{"compound": "MgGeN2", "space_group": "R3m", "method": "PET-MAD-S 1.6 (machine-learned potential)", "atomic volume [Å^3/atom]": 12}
{"compound": "FeNiB2", "space_group": "Amm2", "method": "DFT-PBE", "atomic volume [Å^3/atom]": 8}
{"compound": "W2MoGeSi5", "space_group": "Cm", "system": "uniaxial [001] strain of -1.5%", "method": "SevenNet-0 (machine-learned potential)", "atomic volume [Å^3/atom]": 14}
{"compound": "CsGeI2Br", "space_group": "Pmmm", "method": "DFT-PBEsol", "atomic volume [Å^3/atom]": 37}
{"compound": "TlPbBr3", "space_group": "Pm-3m", "method": "DFT-PBE", "atomic volume [Å^3/atom]": 42}
{"compound": "Mn3Co3In2N2", "space_group": "Pmmm", "method": "MACE-MPA-0 (machine-learned potential)", "atomic volume [Å^3/atom]": 12}
{"compound": "Pd", "space_group": "Fm-3m", "method": "DFT-PBE", "atomic volume [Å^3/atom]": 15, "experimental value": "volume = 14.75 Å³/atom (diffraction)"}
{"compound": "In2BAl2N5", "space_group": "R3m", "method": "rVV10", "atomic volume [Å^3/atom]": 12}
{"compound": "RuIr4Co3", "space_group": "P2", "method": "PET-OMat-S (machine-learned potential)", "atomic volume [Å^3/atom]": 13}
{"compound": "ZnSnO3", "space_group": "R32", "system": "at 2.5 GPa", "method": "DFT (r2SCAN)", "atomic volume [Å^3/atom]": 11}
{"compound": "ZnSe2", "space_group": "P6_3/mmc", "method": "revPBE+D3(BJ)", "atomic volume [Å^3/atom]": 20}
{"compound": "HfPdSiP", "space_group": "P4/nmm", "method": "DFT-PBEsol", "atomic volume [Å^3/atom]": 15}
{"compound": "HfZr2N3", "space_group": "P-3m1", "system": "+2% biaxial strain in the (0001) plane", "method": "SevenNet-0 (machine-learned potential)", "atomic volume [Å^3/atom]": 12}
{"compound": "alpha-GeTe", "space_group": "R3m", "method": "PET-OMat-S (machine-learned potential)", "atomic volume [Å^3/atom]": 28, "experimental value": "GeTe (Fm-3m): volume = 27.27 Å³/atom (diffraction)"}
{"compound": "PbCdSn2S4", "space_group": "C2/m", "system": "-0.75% biaxial strain in the (100) plane", "method": "DFT-PBEsol", "atomic volume [Å^3/atom]": 23}
{"compound": "FePd6In", "space_group": "P4/mmm", "method": "DFT-PBE", "atomic volume [Å^3/atom]": 16}
{"compound": "TiNb2TaC4", "space_group": "P2/m", "method": "DFT (r2SCAN)", "atomic volume [Å^3/atom]": 11}
{"compound": "Na3AsS4", "space_group": "P-42_1c", "system": "under an applied pressure of 3 GPa", "method": "DFT (LDA)", "atomic volume [Å^3/atom]": 19}
{"compound": "Ga3AlO6", "space_group": "Cm", "system": "under biaxial strain of -1.5% in the (010) plane", "method": "DFT-PBEsol", "atomic volume [Å^3/atom]": 10}
{"compound": "monoclinic NiWO4", "system": "uniaxial [001] strain of -3.6%", "method": "DFT (r2SCAN)", "atomic volume [Å^3/atom]": 11, "experimental value": "unstrained NiWO4 (P2/c): volume = 10.65 Å³/atom (diffraction)"}
{"compound": "In2PAs", "space_group": "P-4m2", "system": "under biaxial strain of +1% in the (001) plane", "method": "CHGNet 0.3.0 (machine-learned potential)", "atomic volume [Å^3/atom]": 28}
{"compound": "Ba4Ti3O10", "space_group": "Cmce", "method": "DFT-PBEsol", "atomic volume [Å^3/atom]": 14}
{"compound": "Ti2MoN3", "space_group": "P-3m1", "system": "under an applied pressure of 10 GPa", "method": "DFT-PBEsol", "atomic volume [Å^3/atom]": 9}
{"compound": "MgZnGeSb2", "space_group": "P-6m2", "system": "at 0.5 GPa", "method": "DFT-PBEsol", "atomic volume [Å^3/atom]": 25}
{"compound": "BeO", "space_group": "P42/mnm", "system": "-2% biaxial strain in the (001) plane", "method": "Tersoff (force field)", "atomic volume [Å^3/atom]": 8, "experimental value": "unstrained BeO (P42/mnm): volume = 6.97 Å³/atom (diffraction)"}
{"compound": "SrIr2", "space_group": "Fd-3m", "method": "RPBE", "atomic volume [Å^3/atom]": 20}
{"compound": "SiGe", "space_group": "Imm2", "method": "DFT (LDA)", "atomic volume [Å^3/atom]": 21}
{"compound": "Mg2Ni3P", "space_group": "R-3m", "method": "DFT-PBE", "atomic volume [Å^3/atom]": 13}
{"compound": "SnHgS2", "space_group": "R3m", "method": "r2SCAN+rVV10", "atomic volume [Å^3/atom]": 26}
{"compound": "Sr2ZrTiO6", "space_group": "P4/mbm", "method": "DFT-PBEsol", "atomic volume [Å^3/atom]": 13}
{"compound": "CuPt-ordered Ga2PAs", "space_group": "R3m", "system": "under biaxial strain of -1.5% in the (11-20) plane", "method": "DFT-PBEsol", "atomic volume [Å^3/atom]": 21}
{"compound": "GeSi5", "space_group": "Pmma", "system": "at 4.5 GPa", "method": "DFT (r2SCAN)", "atomic volume [Å^3/atom]": 20}